Simulation summary

BiPTe₂S (P2/m, no. 10) | HSE06+D3(BJ) | volume 26.1 Å³ per atom
rock-salt TlBr (Fm-3m) | PET-MAD-S 1.6 (machine-learned potential) | volume 37.2 Å³ per atom [expt.: TlBr (Pm-3m): volume = 31.52 Å³/atom (diffraction)]
CdHg2Zn2S5 (I-4m2) | Stillinger-Weber (force field) (remark: without LO-TO splitting) | top optical phonon 442 cm⁻¹
AlAu₂La (R-3m, no. 166) | PBEsol | energy of formation -0.71 eV per atom
ordered AlP₀.₄As₀.₄Sb₀.₂ (R3m, no. 160) | PBEsol (remark: without LO-TO splitting) | top optical phonon 444 cm⁻¹
FeVO₃ (R3c, no. 161) | r²SCAN (remark: doubtful: the result may have an error that comes from the set-up or the analysis) | highest zone-centre vibration of the computed cell 534.8 cm⁻¹
ZnS (P42/mnm) | r²SCAN | static permittivity 8.2 [expt.: ZnS (F-43m): static permittivity = 8.9 (300 K, oscillator fit to infrared reflectivity)]
Sn₂SiC (P3m1, no. 156), ε = +2% along [0001], all other strain components zero | PET-OMat-S (machine-learned potential) | lowest optical phonon at the zone centre (negative if imaginary) 66.91 cm⁻¹
Sc₃LuB₈ (P6/mmm, no. 191) | HSE06 | theoretical band gap 0.00 eV
In5AlP4Sb2 (P3m1) | LDA | theoretical band gap 0.00 eV
AuPd₃Fe₂ (P4/mmm, no. 123) | SevenNet-l3i5 (machine-learned potential) | shear modulus (Hill average) 48.48 GPa | Young's modulus (Hill average) 133.9 GPa | elastic constant C11 316.7 GPa | elastic constant C12 96.17 GPa | elastic constant C13 149.3 GPa | elastic constant C33 273.4 GPa
RuScSr₂O₆ (Fm-3m, no. 225) | r²SCAN (remark: not the ground state) | theoretical band gap 0.60 eV
Sr₄P₃N (Cm, no. 8) | HSE06 | density of states within about 0.4 eV of the Fermi level 0.379 states/eV per atom
Ni₈ReCr (P4/m, no. 83) | MACE-MPA-0 (machine-learned potential) | volume 11.4 Å³ per atom
LaNi2Ga (P63/mmc) | LDA | energy of formation -0.53 eV per atom
kotulskite (PdTe) (P63/mmc), -2.4% biaxial strain in the (10-10) plane | PET-MAD-S 1.6 (machine-learned potential) | volume 21.5 Å³ per atom [expt.: unstrained PdTe (P63/mmc): volume = 21.17 Å³/atom (diffraction)]
Al₂CuZnPt₄ (Cmmm, no. 65) | r²SCAN | density of states within about 0.2 eV of the Fermi level 0.203 states/eV per atom | shear modulus (Hill average) 87.07 GPa | Young's modulus (Hill average) 229.7 GPa | Poisson's ratio (Hill average) 0.319 | longitudinal speed of sound in a polycrystal 4.787 km/s | transverse speed of sound in a polycrystal 2.466 km/s
Ca2AgAu (Amm2) | PBEsol (remark: without LO-TO splitting) | top optical phonon 189 cm⁻¹
ordered CaSe₀.₅Te₀.₅ (R-3m, no. 166) | MS1 | volume 30.0 Å³ per atom
Nb₃Ta₂Ti (P4/mmm, no. 123) | HSE06 (remark: without LO-TO splitting) | top optical phonon 199 cm⁻¹
MgMnNi4Au2N2 (I4/mmm), -2% biaxial strain in the (100) plane | PBEsol (remark: not the ground state) | density of states within about 0.2 eV of the Fermi level 0.501 states/eV per atom | spin polarisation near the Fermi level -1.93 % | largest spin moment on one atom 2.704 μB | energy relative to the unstrained cell 8.738 meV/atom | mean in-plane stress, positive in tension -6.430 GPa
GeBi₄Te₇ (P-3m1, no. 164) | GW (G0W0@PBEsol) | theoretical smallest direct gap 0.782 eV [expt.: band gap = 0.17 eV (layered, alternating Bi2Te3 quintuple and GeBi2Te4 septuple layers, PbBi4Te7 type, single crystal, 23 K, ARPES)]
In₃Zr₅ (Cmmm, no. 65) | PET-OMat-S (machine-learned potential) | bulk modulus 88 GPa
AgCu₇S₄ (Cm, no. 8) | r²SCAN+D3(BJ) (remark: doubtful: the cell and its end members may not have kept one structure) | energy of mixing from Cu2S and Ag2S in the C2/m structure 19.41 meV/atom
A15 V₃Si (Pm-3n, no. 223), uniaxially strained by +0.8% along [111] | PBEsol | density of states within about 0.2 eV of the Fermi level 1.530 states/eV per atom | energy relative to the unstrained cell 0.219 meV/atom | uniaxial stress, positive in tension 1.174 GPa
Na3WO3F3 (R3) | PBEsol | static permittivity 6.5
MgNiY₂ (P4/mmm, no. 123) | LDA (VWN)+SOC | density of states within about 0.2 eV of the Fermi level 0.728 states/eV per atom
Bi₂RuLiO₆ (R3, no. 146) | r²SCAN (remark: not the ground state) | bulk modulus 76 GPa
Ga3Al2N4P (Cm), +2% biaxial strain in the (010) plane | PBEsol | energy relative to the unstrained cell 10.45 meV/atom | mean in-plane stress, positive in tension 6.592 GPa
CuNi₂Nb (P4/mmm, no. 123) | HSE06 | bulk modulus 186 GPa
Ni₂WTa₃ (Fmm2, no. 42) | EAM (force field) | transverse speed of sound in a polycrystal 2.166 km/s | elastic Debye temperature 293.1 K
Sn5Ge4Si (Imm2), +2.25% shear strain between [001] and [100] | r²SCAN | density of states within about 0.2 eV of the Fermi level 0.049 states/eV per atom | energy relative to the unstrained cell 1.850 meV/atom | shear stress 0.926 GPa